Compound & Space group & Method & Remark & Result & experiment \\
\hline
Rb$_{3}$GdV$_{2}$O$_{8}$ & P$\bar{3}$m1, no. 164 & DFT (PBE) & - & largest atomic moment 6.80 μB; magnetisation 0.00 T; lead of parallel spins over the best other order 0.0 meV per magnetic atom & - \\
ilmenite-type NiMnO$_{3}$ & - & r2SCAN+U+rVV10 & - & largest atomic moment 2.55 μB; magnetisation 0.25 T; lead of parallel spins over the best other order -65 meV per magnetic atom & ordered moment 2.2 μB (for Mn, neutron diffraction), saturation magnetisation 0.126 T (ilmenite, 298 K) \\
V$_{3}$O$_{7}$ & I$\bar{4}$, no. 82 & DFT (PBE) & - & largest atomic moment 0.49 μB; magnetisation 0.00 T; lead of parallel spins over the best other order -17 meV per magnetic atom & - \\
Sr$_{2}$CoO$_{3}$F & P4/nmm, no. 129 & DFT (r2SCAN) & - & largest atomic moment 2.70 μB; magnetisation 0.00 T; lead of parallel spins over the best other order -71 meV per magnetic atom & Sr2CoO3F (alloy, I4/mmm): ordered moment 3.18 μB (for Co, 3 K, neutron powder diffraction) \\
K$_{2}$WCl$_{6}$ & I4/m, no. 87 & r2SCAN+rVV10 & - & largest atomic moment 1.17 μB; magnetisation 0.00 T; lead of parallel spins over the best other order -9 meV per magnetic atom & - \\
Li2NiTiO4 & I-4m2 & r2SCAN+U & - & largest atomic moment 1.65 μB; magnetisation 0.00 T; lead of parallel spins over the best other order -68 meV per magnetic atom & - \\
CsCoS$_{2}$ & Immm, no. 71 & r2SCAN+rVV10 & - & largest atomic moment 2.22 μB; magnetisation 0.00 T; lead of parallel spins over the best other order -59 meV per magnetic atom & - \\
K$_{2}$Mn(BO$_{3}$)$_{2}$ & R$\bar{3}$m, no. 166 & r2SCAN+rVV10 & - & largest atomic moment 2.45 μB; magnetisation 0.00 T; lead of parallel spins over the best other order -19 meV per magnetic atom & - \\
Sr$_{2}$Mn$_{3}$O$_{8}$ & R$\bar{3}$m, no. 166 & DFT (r2SCAN) & the magnetic order is undecided & largest atomic moment 2.56 μB; magnetisation 0.00 T; lead of parallel spins over the best other order 0.0 meV per magnetic atom & - \\
NaVWSbO8 & P2 & r2SCAN+U & the magnetic order is undecided & largest atomic moment 0.77 μB; magnetisation 0.09 T; lead of parallel spins over the best other order -0.1 meV per magnetic atom & - \\
CePdP & P6$_{3}$/mmc, no. 194 & DFT (r2SCAN) & - & largest atomic moment 0.99 μB; magnetisation 0.00 T; size of the spin polarisation at Fermi level 0.0 %; lead of parallel spins over the best other order -2 meV per magnetic atom & - \\
MgCrO3 & P-1 & r2SCAN+U & the magnetic order is undecided & largest atomic moment 1.68 μB; magnetisation 0.48 T; lead of parallel spins over the best other order 1 meV per magnetic atom & - \\
CsMoF3 & I4/mcm & r2SCAN+U & - & largest atomic moment 2.22 μB; magnetisation 0.00 T; lead of parallel spins over the best other order -15 meV per magnetic atom & - \\
Cs$_{2}$NaMnF$_{6}$ & I4/mmm, no. 139 & r2SCAN+U & the magnetic order is undecided & largest atomic moment 3.32 μB; magnetisation 0.28 T; lead of parallel spins over the best other order 0.0 meV per magnetic atom & - \\
LaCu$_{3}$Mn$_{4}$O$_{12}$ & P1, no. 1 & DFT (r2SCAN) & - & largest atomic moment 2.54 μB; magnetisation 0.54 T; lead of parallel spins over the best other order 7 meV per magnetic atom & - \\
KPdCrF6 & Imma & r2SCAN+U & - & largest atomic moment 2.37 μB; magnetisation 0.08 T; lead of parallel spins over the best other order -35 meV per magnetic atom & - \\